DFT results

* CoNiSi2 [Pmn21, no. 31]: rSCAN calculated band gap Eg 0.0 eV
* Zn6SeTe5 [P3m1]: r2SCAN0 calculated band gap Eg 2.6 eV
* LiCuGa2Se4 [I-42m], -0.5% uniaxial strain along [100]: DFT-HSE06 calculated band gap Eg 1.6 eV
* SrCaAuSb [I-4m2, no. 119]: DFT (LDA) calculated band gap Eg 0.3 eV
* Cs2AgTaSe4 [Fddd], +2% uniaxial strain along [010]: sX-LDA calculated band gap Eg 2.6 eV
* beta-KrF2, at 1 GPa: DD-PBE0 calculated band gap Eg 6.9 eV
* Ag2GeS3 [Cc], +1% biaxial strain in the (010) plane: HSE03 calculated band gap Eg 1.4 eV [observed: unstrained Ag2GeS3 (Cmc21): band gap 1.98 eV (optical absorption edge)]
* CaBi2HfO6 [R3], -3.6% biaxial strain in the (0001) plane: MN15 calculated band gap Eg 5.9 eV
* SiAsS [P-1, no. 2]: DFT (LDA) (remark: doubtful: it relaxed to a cell whose proportions differ from the given one's by over 8%) calculated band gap Eg 1.3 eV
* SnGe [Pmna, no. 53], +1% uniaxial strain along [010]: DFT-HSE06 calculated band gap Eg 0.0 eV
* Ga2Al3P2Sb3 [R3m, no. 160], at 1.5 GPa: HSE12s calculated band gap Eg 1.1 eV
* MnCuGa [P63/mmc, no. 194], +2.4% biaxial strain in the (11-20) plane, other dimensions held: HSEsol calculated band gap Eg 0.0 eV